Computed values

DFT-PBE gives AgIO3 (space group No. 173) a mean atomic volume of 18.0 A^3/atom. When AgIO3 (Pca21) is measured, the volume is 15.94 Å³/atom (diffraction). DFT (LDA) predicts that ordered PbHf0.75Zr0.25S3 (space group No. 6) has a mh* (harmonic average over directions) of 0.563 mₑ and a mixing energy relative to PbZrS3 and PbHfS3 in the Pnma structure of 0.099 meV per atom. RPBE gives a (11-20) thin film of TaN (thickness ≈ 9 Å) an average DOS within approximately ±0.2 eV of the Fermi level of 0.498 states/eV per atom. DFT-PBE gives the point defect Se_Cl in LuBi2O4Cl (space group No. 123) (substituted fraction x = 1/4) an a of 3.853 Å, a length of lattice vector c of 9.039 Å, an average distance from the impurity site to the 20 nearest atoms of 3.617 Å and a lattice volume change on a per-atom basis of -0.116 %. DFT-PBEsol gives the (11-20) facet of ScZnInO4 (space group No. 160) (slab thickness = 6.8 Å) a surface energy γ of 1.10 J/m2. DFT (LDA) predicts that an atomically thin sheet of ordered Sb2S1.5Se0.5Te (space group No. 6) (number of layers: 1) has a theoretical VBM–CBM gap of 0.63 eV. DFT-PBEsol gives the neutral point defect O_i in Sr2CuAsO6 (space group No. 225) (40-atom supercell, elemental reference states) a ΔEf of 2.80 eV. DFT (r2SCAN) predicts that WMoO6 (space group P21) has a mean atomic volume of 13.7 A^3/atom. PET-OMat-S (machine-learned potential) predicts that Ta3Fe (space group Fm-3m) has a ΘD (elastic) of 265.8 K. DFT (r2SCAN) gives the (110) facet of Heusler Co2MnGa (space group No. 225) (slab thickness = 8.0 Å) an average DOS within approximately ±0.2 eV of the Fermi level of 0.766 states/eV per atom, a spin polarisation near the Fermi level of -27.63 % and a maximum site-projected spin moment of 3.466 Bohr magnetons. SevenNet-l3i5 (machine-learned potential) gives Tl2VCS (space group P-6m2) a bulk modulus B of 79 GPa. DFT-PBE predicts that a neutral O vacancy (next to 4 In) in CuIn5O8 (space group F-43m) (28-atom cell) has an average DOS within approximately ±0.4 eV of the Fermi level of 0.270 states/eV per atom.